{"compound": "YPt3As", "space_group": "I4mm", "method": "HSE", "calculated band gap Eg [eV]": 0.00}
{"compound": "KCuTe", "space_group": "P6₃/mmc, no. 194", "system": "(112̄0) surface, 4.4 Å thick layer", "method": "r²SCAN", "specific surface energy [J/m^2]": 0.35}
{"compound": "Rh₅Zn", "space_group": "P4/mmm, no. 123", "system": "(101) surface, 7.8 Å thick layer", "method": "HSE12s", "remark": "doubtful: it includes the strain energy of another functional's geometry", "specific surface energy [J/m^2]": 2.20}
{"compound": "BaSrPtZn", "space_group": "R3m", "method": "r²SCAN", "lattice parameter along the a axis [Å]": 4.474, "c-axis lattice parameter [Å]": 24.52}
{"compound": "WMo₃Se₈", "space_group": "P6̄m2, no. 187", "system": "Sb replacing W (Sb_{W}), 1 of 4 replaced", "method": "rVV10", "energy of substitution [eV]": 4.31}
{"compound": "Sc₂InN₃", "space_group": "Cmcm, no. 63", "system": "(001) surface, 4.5 Å thick layer", "method": "HSEsol", "calculated band gap Eg [eV]": 2.48}
{"compound": "Fe₄CoAl", "space_group": "P4/mmm, no. 123", "method": "BEEF-vdW", "remark": "doubtful: it includes the strain energy of another functional's geometry", "formation energy per atom [eV per atom]": -0.13}
{"compound": "Cu₂MnGeS₄", "space_group": "Pmn2₁, no. 31", "method": "HSE", "calculated widest gap in the density of states around EF [eV]": 1.826, "calculated ε(lowest unoccupied) − ε(highest occupied) [eV]": 1.826, "maximum site-projected spin moment [μ_B]": 4.445, "experiment": "optical gap = 2.21 eV (from a fit that takes the gap as direct, at an unstated temperature, by diffuse reflectance, on a powder), ordered moment = 4.3 μB (for Mn, neutron diffraction)"}
{"compound": "LaGa2Al2", "space_group": "I4/mmm", "system": "Lu substituting for La, 1 in 9", "method": "r²SCAN", "energy of substitution [eV]": 1.26}
{"compound": "Nb₅IrRh₄", "space_group": "P4/mmm, no. 123", "system": "(110) surface, 6.0 Å thick layer", "method": "r2SCAN+D3(BJ)-ATM", "electronic density of states near the Fermi level (within about 0.2 eV) [states/eV per atom]": 0.976}
{"compound": "Hf₃ZrO₈", "space_group": "C2/m, no. 12", "system": "Ti replacing Hf (Ti_{Hf}) (site 1 of 2), 1 of 12 replaced", "method": "DD-r2SCANH", "calculated widest gap in the density of states around EF [eV]": 5.443, "calculated ε(lowest unoccupied) − ε(highest occupied) [eV]": 5.443}
{"compound": "MoVS₃Se", "system": "2D slab", "method": "r²SCAN", "lattice parameter along the a axis [Å]": 3.221, "unit-cell parameter b [Å]": 5.599, "thickness t measured between outermost atomic centres [Å]": 3.170}
{"compound": "disodium acetylide", "space_group": "Immm, no. 71", "system": "(010) surface, 8.1 Å thick layer", "method": "HSE", "calculated band gap Eg [eV]": 4.37}
{"compound": "Rh₂PdSi₂", "space_group": "P4/mbm, no. 127", "system": "(101) surface, 10.3 Å thick layer", "method": "N12", "remark": "doubtful: it includes the strain energy of another functional's geometry", "specific surface energy [J/m^2]": 2.13}
{"compound": "Zr4Co7Ge3Si3", "space_group": "R3m", "method": "r²SCAN", "lattice parameter along the a axis [Å]": 10.97, "c-axis lattice parameter [Å]": 6.730}
{"compound": "AgCu₆", "space_group": "R3̄, no. 148", "system": "neutral Cu-on-Ag antisite (Cu_{Ag}), supercell of 28 atoms", "method": "r2SCAN+SOC", "electronic density of states near the Fermi level (within about 0.4 eV) [states/eV per atom]": 0.291}
{"compound": "Y₆TaO₁₂", "space_group": "R3̄, no. 148", "method": "GGA-PBEsol", "electronic density of states near the Fermi level (within about 0.4 eV) [states/eV per atom]": 0.553, "isotropic shear modulus μ (Hill approximation) [GPa]": 65.69, "Young's modulus E in the Hill approximation [GPa]": 173.5, "c11 [GPa]": 256.1, "c12 [GPa]": 131.3, "c13 [GPa]": 99.62}
{"compound": "La₂HfZrO₇", "space_group": "Imma, no. 74", "system": "neutral O vacancy (V_{O}) (next to 1 Hf and 1 Zr), supercell of 44 atoms", "method": "DD-RSH-CAM", "calculated widest gap in the density of states around EF [eV]": 4.036, "calculated ε(lowest unoccupied) − ε(highest occupied) [eV]": 2.533}
{"compound": "TiNbO4", "system": "(110) film, about 7 Å thick ({100} on the underlying tetragonal axes), with Se for the outermost O", "method": "r²SCAN", "electronic density of states near the Fermi level (within about 0.2 eV) [states/eV per atom]": 0.354}
{"compound": "BaSiP2O8", "space_group": "C2/m", "system": "Sn substituting for P, 1 in 8", "method": "PET-OMat-S (machine-learned potential)", "energy of substitution [eV]": 5.92}
{"compound": "HfSnS₂Se₂", "space_group": "C2/m, no. 12", "system": "P replacing S (P_{S}) (next to 3 Sn), 1 of 8 replaced", "method": "r2SCAN+D3(BJ)", "remark": "doubtful", "calculated widest gap in the density of states around EF [eV]": 0.640}
{"compound": "KNaHg₂Br₆", "space_group": "R3̄, no. 148", "method": "r²SCAN", "calculated band gap Eg [eV]": 2.57}
{"compound": "CdZnSSe", "space_group": "R3m, no. 160", "system": "neutral Se vacancy (V_{Se}) (site 3 of 4), supercell of 48 atoms", "method": "HSE", "calculated widest gap in the density of states around EF [eV]": 1.379, "calculated ε(lowest unoccupied) − ε(highest occupied) [eV]": 1.379, "experiment": "Cd0.5Zn0.5S0.5Se0.5 (wurtzite, P63mc): band gap = 2.43 eV (film, 300 K, optical transmission)"}
{"compound": "CsNaPH", "space_group": "P3m1, no. 156", "system": "(112̄0) surface, 5.1 Å thick layer", "method": "optB86b-vdW", "remark": "doubtful: it includes the strain energy of another functional's geometry", "specific surface energy [J/m^2]": 0.35}
{"compound": "TiCo₂Si", "system": "(110) thin film, ≈8-Å-thick layer", "method": "GGA-PBEsol", "remark": "doubtful", "net magnetization [μB/atom]": 0.04}
{"compound": "AsP₅", "system": "2D slab", "method": "sX-LDA", "remark": "doubtful", "CBM depth below vacuum [eV]": 4.19}
{"compound": "EuSeO₃Cl", "space_group": "Pnma, no. 62", "system": "Ga replacing Se (Ga_{Se}), 1 of 4 replaced", "method": "GGA-PBEsol", "electronic density of states near the Fermi level (within about 0.4 eV) [states/eV per atom]": 1.129, "spin polarization around the Fermi energy [%]": 96.79, "total magnetization of the cell [μ_B]": 23, "maximum site-projected spin moment [μ_B]": 6.044}
{"compound": "TiAl3-type Pd₃In", "space_group": "I4/mmm, no. 139", "system": "Tl replacing In (Tl_{In}), 1 of 8 replaced", "method": "GGA-PBEsol", "electronic density of states near the Fermi level (within about 0.4 eV) [states/eV per atom]": 0.582}
{"compound": "AgZnAlSe₃", "space_group": "P1, no. 1", "method": "HSE", "isotropic shear modulus μ (Hill approximation) [GPa]": 22.36, "Young's modulus E in the Hill approximation [GPa]": 59.39, "νH": 0.328, "longitudinal acoustic velocity (polycrystalline average) [km/s]": 4.187, "transverse elastic wave velocity in the polycrystal [km/s]": 2.119, "elastic-constant Debye temperature TD [K]": 244.2}
{"compound": "Y2Se2Te", "space_group": "Immm", "system": "(100) surface, 8.4 Å film", "method": "r²SCAN", "ionization energy [eV]": 4.78}
{"compound": "Y4Ga2O", "space_group": "I4/mmm", "system": "(100) surface, 6.7 Å film", "method": "r²SCAN", "average nearest-neighbor distance ⟨dNN⟩ [Å]": 2.618, "film thickness measured between the outermost atomic centers [Å]": 4.968, "minimum interatomic distance [Å]": 2.266}
{"compound": "magnesium dicarbide", "system": "(110) thin film, thickness ≈ 14 Å, Si substituted for the outermost C", "method": "GGA-PBEsol", "CBM depth below vacuum [eV]": 4.02}